DFT results

At the r2SCAN+rVV10 level, LiInS2 [Pna21] shows a theoretical least direct gap of 2.75 eV. Experimentally, it has a band gap of 3.57 eV (orthorhombic, direct). At the r2SCAN+rVV10 with independent particles and HSE06's gap, where absorption reaches 1 per μm level, Zn2In2S5 [R3m] (geometry: r2SCAN-rVV10) shows a theoretical optical gap of 0.94 eV. When Zn2In2S5 (R3m) is measured, the band gap is 2.7 eV (IIIa, 300 K, direct, E perpendicular to c, absorption). According to revPBE, Na2Ga2GeS6 [Fdd2] has an energy of formation of -0.80 eV/atom. According to r2SCAN+D3, TbScO3 [Pnma] has a lattice constant a of 5.714 Å, a lattice constant b of 7.882 Å and a lattice constant c of 5.419 Å. In the lab, it shows a = 5.729, b = 7.917, c = 5.465 Å (diffraction, on the paper's own axes). At the r2SCAN+D3 level, α-zinc silicate shows a lattice constant a of 13.899 Å and a lattice constant c of 9.269 Å. In experiments on Zn2SiO4 (R-3), a = 13.94, c = 9.309 Å (willemite, phenacite type). At the optB86b-vdW level, pyrite iron disulfide shows a spin moment of Fe of 0.00 μB. According to r2SCANh, BaSn5 [P6/mmm] has a Debye temperature of 168 K. In experiments on it, the Debye temperature is 182.5 K (hexagonal, AlB2-derived variant, single crystal, calorimetric, relaxation heat capacity). At the optB88-vdW level, SnGeS3 [P21/c] shows a volume of 25.0 Å³/atom. When it is measured, the volume is 24.47 Å³/atom (diffraction). According to r²SCAN, europium(II) fluoride (EuF2) [Fm-3m] has an energy of formation of -4.09 eV/atom. Experimentally, it has a formation enthalpy of -1188 kJ/mol. At the GLLB-SC level, CsSbSe2 [P21/c] (geometry: r2SCAN-rVV10) shows a theoretical band gap of 2.30 eV. According to LDA, zinc-blende ZnS [F-43m] (remark: of the electrons alone, at long wavelengths) has a refractive index of 2.49 and a birefringence of 0.000. When it is measured, the refractive index is 2.37 (at 589 nm). When ZnS (wurtzite, P63mc) is measured, the size of the birefringence is 0.004 (single crystal, at 1400 nm). According to PBE0, NiPS3 [C2/m] (on the r2SCAN+rVV10 structure) has a theoretical band gap of 3.68 eV. In the lab, it shows a band gap of 1.6 eV (monoclinic, approximate). According to AM05, ScNi [Pm-3m] has a lattice constant a of 3.124 Å. As measured, it has a = 3.171 Å (polycrystal, X-ray diffraction). According to BLYP, gadolinium scandate (GdScO3) [Pnma] has a lattice constant a of 5.824 Å, a lattice constant b of 8.104 Å and a lattice constant c of 5.561 Å. Measurements on GdScO3 (Pnma) find a = 5.745, b = 7.929, c = 5.481 Å (diffraction, on the paper's own axes). At the vdW-DF3-opt2 level, KY(TeO3)2 [Pnma] shows a lattice constant a of 13.402 Å, a lattice constant b of 6.051 Å and a lattice constant c of 8.420 Å. As measured, KY(TeO3)2 (Pnma) has a = 13.563, b = 5.991, c = 8.56 Å (298 K, diffraction, on the paper's own axes). At the r2SCAN0 level, BaSm2ZnO5 [Pnma] shows a static permittivity of 20.0. In experiments on it, the static permittivity is 18.5 (ceramic, microwave frequency (GHz)). At the B3LYP level, tetrahydroxydiboron (H4B2O4) [P21/c] (remark: it relaxed far from the starting structure) shows a theoretical band gap of 7.00 eV. At the B3LYP level, Eu2O2(SO4) [C2/c] shows a lattice constant a of 13.974 Å, a lattice constant b of 4.217 Å, a lattice constant c of 8.190 Å and a cell angle β of 107.48 degrees. According to vdW-DF-cx, perovskite KMgF3 [Pm-3m] (remark: without LO-TO splitting) has a top optical phonon of 454 cm-1. When it is measured, the highest zone-centre phonon is 456.7 cm⁻¹ (single crystal, infrared reflectivity at room temperature). At the HSE06 with spin-orbit coupling level, Cu2CdSiS4 [Pmn21] (on the r2SCAN structure) shows a theoretical band gap of 2.33 eV. Experimentally, it has a band gap of 2.45 eV (orthorhombic). According to RPBE, RbSc(SeO3)2 [P63mc] has a volume of 19.4 Å³/atom. In the lab, it shows a volume of 16.57 Å³/atom (298 K, diffraction). According to HSE06+D3, BaHo2ZnO5 [Pnma] has an energy of formation of -3.14 eV/atom. At the r2SCAN+U level, O'3-sodium nickel oxide shows a bulk modulus of 126 GPa. When NaNiO2 (C2/m) is measured, the bulk modulus is 119.6 GPa (monoclinic Jahn-Teller distorted layered, 290 K, high-pressure neutron powder diffraction). According to PBEsol, CdI2-type magnesium iodide has an energy of formation of -1.06 eV/atom. When it is measured, the formation enthalpy is -364 kJ/mol (298 K). According to rVV10, strontianite (strontium carbonate) [Pnma] has a volume of 13.1 Å³/atom. Experiment gives it a volume of 12.84 Å³/atom (diffraction). According to optB88-vdW, LiCrGe2O6 [P21/c] has a lattice constant a of 9.636 Å, a lattice constant b of 8.753 Å, a lattice constant c of 5.356 Å and a cell angle β of 103.08 degrees. Experimentally, it has a = 9.792, b = 8.715, c = 5.335 Å (monoclinic pyroxene, low-temperature, 2 K, neutron powder diffraction, on the paper's own axes). At the vdW-DF3-opt2 level, Sr4V2O4(Se2O5)(SeO3)4 [Fdd2] shows a lattice constant a of 12.153 Å, a lattice constant b of 25.003 Å and a lattice constant c of 12.731 Å. Experiment gives it a = 12.158, b = 25.161 Å (single crystal, 296 K, single-crystal X-ray diffraction, on the paper's own axes). At the HSE06+D3 level, alpha-MnS [Fm-3m] (remark: D3 may have made this false) shows a lattice constant a of 5.114 Å. When it is measured, a = 5.223 Å (rock salt, 298 K, X-ray diffraction). At the BEEF-vdW level, zero-dimensional perovskite Cs4PbBr6 [R-3c] shows an energy of formation of -1.67 eV/atom. At the r2SCAN+D3 level, tungsten tetrachloride (WCl4) [C2/m] shows a lattice constant a of 11.818 Å, a lattice constant b of 6.441 Å, a lattice constant c of 8.123 Å and a cell angle β of 131.17 degrees. When it is measured, a = 11.782, b = 6.475, c = 8.062 Å (single crystal, single-crystal X-ray diffraction, on the paper's own axes). According to PBE+U, Reuss's bound, as under hydrostatic pressure, rhombohedral bismuth ferrite has a bulk modulus of 94 GPa. Measurements on it find a bulk modulus of 100 GPa (powder, synchrotron XRD in a diamond anvil cell at room temperature). At the r2SCAN+rVV10 with independent particles and HSE06's gap, where absorption reaches 1 per μm level, In4(P2S6)3 [P21/c] (geometry: r2SCAN-rVV10) (remark: by direct transitions alone, 0.58 eV above the indirect gap) shows a theoretical optical gap of 3.12 eV.